DFT results

crystal, symmetry, case, theory, remark, result, experiment
NbSe2F, Amm2, -, PBEsol, -, calculated energy gap 0.00 eV, -
NbTaRb2O6, Pmm2, 10 GPa, PBEsol, doubtful, hole conductivity effective mass (directional harmonic mean) 1.363 m₀, -
ZrTiCaBaO6, F-43m, -, r²SCAN, -, conduction-band effective mass 0.64 m₀, -
Ga4AsBi3, Amm2, at the lattice parameters of Ga4AsSb3, AM05, -, calculated energy gap 0.00 eV, -
SnHfSr2O6, P4/mmm, -, PBEsol, -, volume per atom 13.6 Å^3/atom, -
MgCdSn2O6, R3, at 4 GPa, MS2, -, hole conductivity effective mass (directional harmonic mean) 2.179 m₀, -
YLaGeI2, R3m, (0001) plane strained biaxially by +3%, LDA, -, volume per atom 34.1 Å^3/atom, -
ZnHgSTe, P3m1, -, MACE-MPA-0 (machine-learned potential), -, heat of formation -0.30 eV/atom, -
Sn2GeSiO8, Cmmm, -, PBE0@PBE, -, calculated energy gap 4.02 eV, -
Pb2ZrTiO6 (PZT 50/50), P4/mmm, -, PBEsol, -, ρ_calc 8.187 g/cm³; mean NN distance 2.138 Å; length of lattice vector a 4.053 Å; lattice parameter c 8.020 Å; avg. NN distance at the Pb site (12 neighbors) 2.856 Å, -
Co7Ir, P-6m2, -, PBE, -, calculated energy gap 0.00 eV, -
LiNbO3-type manganese metastannate, -, (0001) plane strained biaxially by +2%, r²SCAN+rVV10, "doubtful: differences from other cells or methods may come from unequal k-meshes, smearings or other settings", maximum atom-resolved spin moment 4.086 μB, -
W3GeSi5, Fmm2, -3% uniaxial deformation along [001], r²SCAN, -, maximum first-shell bond length around silicon 2.660 Å; strain averaged over the two transverse directions 0.540 %, -
V3ZnLi2O8, P31c, -, PBE+U, -, volume per atom 10.6 Å^3/atom, -
SnHfS4, P3m1, "+2% biaxial strain in (0001), no Poisson relaxation", PBE, -, conduction-band effective mass 0.60 m₀, -
Ta4N5, I4/m, +1% biaxial strain in the (110) plane, PBEsol, -, "N(E) within ~0.2 eV of E_F 0.174 states/eV per atom; E_strain 4.491 meV/atom; average in-plane normal stress (+ tensile, − compressive) 6.612 GPa", -
VZr3CN3, Amm2, -, PBE, -, net magnetization 0.10 μ_B/atom, -
InSbSTe2, -, sheet, HSEsol, doubtful, ionisation energy 5.85 eV, -
Sc2Sn2Se5, Cm, -, r²SCAN, -, conduction-band effective mass 0.86 m₀, -
NiPd2Co, Cm, -, PBEsol, -, N(E) within ~0.2 eV of E_F 1.139 states/eV per atom; mean Fermi speed 2.717 10⁵ m/s; spin polarization near the Fermi level -73.75 %; maximum atom-resolved spin moment 1.935 μB, -
Hf3GeO8, Cmmm, -, PBEsol, -, heat of formation -3.02 eV/atom, -
MoLa2SbSe2, P-4m2, 1 GPa, PET-OMat-S (machine-learned potential), -, volume per atom 26.7 Å^3/atom, -
CuAgHf4, C2/m, -1% uniaxial deformation along [001], PBEsol, -, length of lattice vector a 11.82 Å; lattice parameter b 3.166 Å; lattice parameter c 6.288 Å; ρ_calc 12.96 g/cm³; mean NN distance 2.866 Å; shortest Cu–neighbor distance in the first coordination shell 2.847 Å, -
InGaAs2, P3m1, "+1.6% biaxial strain in the (0001) plane, other dimensions held", GFN1-xTB (tight binding), -, softest optical mode frequency at q = 0 (negative if unstable) 19.82 cm^-1, -
SnVS4, P3m1, -, MACE-MPA-0+D3(BJ) (machine-learned potential), -, volume per atom 19.7 Å^3/atom, -
MoReSe4, -, sheet, PBE, -, length of lattice vector a 3.251 Å; lattice parameter b 5.788 Å; mean NN distance 2.526 Å; geometric thickness (center to center of the outermost atoms) 3.576 Å, -
BiTeI (bismuth telluride iodide), P63mc, -, PBE+D3(BJ), doubtful, average ε_∞ 12.32; long-wavelength index of refraction (isotropic average) 3.510, BiTeI (P3m1): electronic permittivity = 19 (in the basal plane)
PbBr2, Pnma, -1% uniaxial strain along [100], rev-vdW-DF2, -, maximum first-shell bond length around lead 3.060 Å; strain averaged over the two transverse directions 0.248 %, -
cubic Ca3AsI3, Pm-3m, -, PBEsol, without LO-TO splitting, ω_max(Γ) 187 cm^-1, -
WNbS2Te2, P3m1, -, rev-vdW-DF2, -, N(E_F) 0.844 states/eV per atom, -
PtZrSe4, P2/m, -, rev-vdW-DF2, without LO-TO splitting, ω_max(Γ) 237 cm^-1, -
AlGaZnO4, Imma, -, r²SCAN+rVV10, -, calculated E_g^dir 3.898 eV, -